Computed values

RPBE run on MgMnSeTe (Pm), Bi replacing Mn, 1 in 8 (remark: doubtful: the moment doesn't fit the electron count, so bands are partly filled on this k-mesh) finished: net spin moment of the cell = 5.298 μB, largest spin moment on one atom = 4.516 μB
LDA run on Al (Fm-3m), (111) surface, 18.7 Å film finished: work function = 4.2 eV; vs experimental value: work function = 4.24 eV (fcc, (111) face)
HSE06@PBE run on Mo2S3Se (P3m1) finished: calculated widest gap near the Fermi level = 1.220 eV, calculated gap between filled and empty levels = 1.220 eV; vs experimental value: Mo2S3Se (alloy, P63/mmc): optical gap = 1.79 eV (1 layer, photoluminescence)
PET-OMat-S (machine-learned potential) run on copper gallium diselenide (P3m1), Zn replacing Ga, 1 in 9 finished: substitution energy = -0.6 eV
PBEsol run on CZTS (I4̄2m), Ga replacing Sn, 1 in 4 finished: substitution energy = -0.7 eV
PET-MAD-S 1.6 (machine-learned potential) run on Ni3Sn-type lanthanum trialuminide finished: volume = 22 Å³/atom
LDA (VWN) run on ZrV₂ (I4₁/amd), Ta replacing Zr, under +2.4% of biaxial strain in the (001) plane, 25% Ta finished: density of states within about 0.4 eV of the Fermi level = 1.614 states/eV per atom
PBE run on Sb₂SeTe₂(010) surface (Cm), 6.3 Å film finished: work function = 4.6 eV